{"compound": "TaTiW2", "space_group": "Imm2", "method": "PBEsol", "electrical resistivity at 300 K [μΩ·cm]": 14}
{"compound": "cubic KTO", "system": "+2% strain applied along the [111] axis", "method": "PBEsol", "remark": "without LO-TO splitting", "highest Γ-point phonon frequency [cm^-1]": 532, "expt.": "unstrained KTaO3 (Pm-3m): highest zone-centre phonon 543 cm⁻¹ (powder, 300 K, infrared reflectivity)"}
{"compound": "Ir2Mg2P", "space_group": "P4/mbm", "method": "vdW-DF-cx", "DOS within ~0.2 eV of E_F [states/eV per atom]": 0.550}
{"compound": "In5GaNP4As", "space_group": "R3", "method": "LC-ωPBE", "formation energy referenced to the R3 phases of In6NP4As and Ga6NP4As [meV per atom]": -18.48}
{"compound": "Mg3SSe2", "space_group": "Immm", "method": "HSE06", "computed VBM–CBM gap [eV]": 2.9}
{"compound": "AgCuGa6Sc4", "space_group": "Fmm2", "method": "r²SCAN", "ρ_calc [g/cm^3]": 6.080, "mean nearest-neighbour distance [Å]": 2.618, "unit cell dimension a [Å]": 6.510, "b [Å]": 8.649, "cell parameter along the c axis [Å]": 14.93, "mean separation ⟨d⟩ between copper and its 3 closest neighbors [Å]": 2.403}
{"compound": "manganese aluminum", "space_group": "P4/mmm", "system": "pressure: 5 GPa", "method": "HISS", "DOS within ~0.2 eV of E_F [states/eV per atom]": 0.271, "spin polarization near the Fermi level [%]": -55.07, "largest on-site spin moment [μ_B]": 3.991, "expt.": "MnAl (τ, P4/mmm) at ambient pressure: ordered moment 1.94 μB (for Mn)"}
{"compound": "Pb4SSe2Te", "space_group": "Cm", "method": "r²SCAN", "maximum zone-centre vibrational frequency of the computational cell [cm^-1]": 169.9, "formation energy referenced to the C2/m phases of Pb2SeTe and Pb2SeS [meV per atom]": 6.477}